Calculated properties

When the Ga5PAs4(11-20) surface (space group No. 160) (8.1 Å film) is calculated with DFT-PBE, the ionization potential is 5.03 eV.

We ran DFT-PBE on Zn_Pt in PtZrSi (space group No. 62) (1 in 8) (remark: doubtful) and found that its substitution energy is 1.98 eV.

We ran SCAN on BaSi (space group Cmcm) (remark: doubtful: it includes the strain energy of another functional's geometry) and found that its formation energy is -0.47 eV/atom. Measurements on BaSi (Cmcm) find a formation enthalpy of -100.2 kJ/mol (powder, Knudsen effusion vapour pressures).

We ran PBEsol+SOC on the trigonal tellurium(0001) surface (space group No. 152) (10.0 Å film) (remark: doubtful: it includes the strain energy of another functional's geometry) and found that its surface energy is 0.38 J/m2.

When orthorhombic cesium lead bromide (space group No. 62) is calculated with SevenNet-0+D3(BJ) (machine-learned potential), the volume is 37.6 Å³/atom. Measurements on it find a volume of 39.66 Å³/atom (293 K, diffraction).

We ran DFT-PBE on the (100) surface plane of rutile (titanium dioxide) (9.3 Å film) and found that its electron affinity is 5.23 eV. In the lab, TiO2 (rutile, P42/mnm) shows an electron affinity of 4 eV (single crystal, vacuum-reduced n-type, derived using Au work function 4.9 eV, Au Schottky barrier height).

When Bi4Ni3 (space group No. 12) is calculated with MACE-MPA-0 (machine-learned potential), the lowest optical phonon at the zone centre (negative if imaginary) is 58.43 cm⁻¹.

We ran DFT-PBE on Au_Cu in hcp copper (1 in 36) and found that its density of states within about 0.4 eV of the Fermi level is 0.285 states/eV per atom.

When neutral V_Sb in In2AsSb (space group No. 115) (32-atom cell, from the pure elements) is calculated with PET-OMat-S (machine-learned potential), the formation energy is 1.81 eV.

When the (110) surface of HfCoIrSi2 (space group Cmme) (7.1 Å film) is calculated with SevenNet-0 (machine-learned potential), the surface energy is 1.65 J/m2.

We ran DFT-PBEsol on a two-dimensional crystal of Hf2Te3S3 (under +1% of biaxial strain in its plane) and found that its work function is 4.90 eV.

We ran MACE-MPA-0+D3(BJ) (machine-learned potential) on Sb_Zr in ZrHfSrBaO6 (space group No. 123) (1 in 4) and found that its substitution energy is 5.62 eV.

When the (101) surface of Co2NiSi6 (space group I4/mmm) (7.4 Å film) is calculated with DFT-PBEsol, the density of states within about 0.2 eV of the Fermi level is 0.460 states/eV per atom.

We ran DFT (LDA) on Ta_Sn (site 2 of 4) in Sn4S5Se3 (space group No. 156) (8.33% Ta) (remark: doubtful) and found that its net spin moment of the cell is 0.001 μB and its largest spin moment on one atom is 0.000 μB.

When the (110) surface of Pd (space group Fm-3m) (5.5 Å film) is calculated with DFT-PBEsol, the mean distance to the nearest neighbour is 2.680 Å, the distance between the film's outermost nuclei is 3.961 Å and the shortest distance between two atoms is 2.680 Å.

When a (11-20)-oriented film of Ge3C (about 7 Å thick, with Sn for the outermost Ge) is calculated with DFT-PBE (remark: doubtful: the gap is so narrow that the bands may be crossed or inverted), the calculated smallest direct gap is 0.324 eV.

When Mn_Sn in SnGe (space group No. 166) (1 in 14) is calculated with DFT-PBEsol, the density of states within about 0.4 eV of the Fermi level is 0.198 states/eV per atom, the spin polarisation near the Fermi level is -0.22 %, the net spin moment of the cell is 3.162 μB and the largest spin moment on one atom is 3.159 μB.

When the Al3NiPt(11-20) surface (space group No. 156) (6.2 Å film) is calculated with DFT-r2SCAN, the calculated band gap is 0.00 eV.

We ran rev-vdW-DF2 on W2Se3S (space group No. 8) (remark: doubtful) and found that its electron effective mass is 0.53 m_e.

We ran rSCAN on Al2PdLi (space group No. 225) and found that its density of states within about 0.4 eV of the Fermi level is 0.203 states/eV per atom.

When a two-dimensional crystal of TaHfS2Te2 (space group No. 10) (1 layer) is calculated with PBE+D3(BJ), the cleavage energy is 0.55 J/m2.

We ran DFT-PBE on ZrAl3-type Pd3Mg (remark: doubtful) and found that its density of states within about 0.4 eV of the Fermi level is 0.715 states/eV per atom.

We ran DFT-PBEsol on a (11-20)-oriented film of CuCo (about 7 Å thick, with Ni for the outermost Co) and found that its magnetic moment is 0.63 μB/atom.

When a two-dimensional crystal of tetragonal lead(II) oxide (2 layers) is calculated with revPBE, the calculated smallest direct gap is 2.332 eV. Measurements on bulk PbO (P4/nmm) find a smallest direct gap of 2.84 eV (300 K, optical absorption).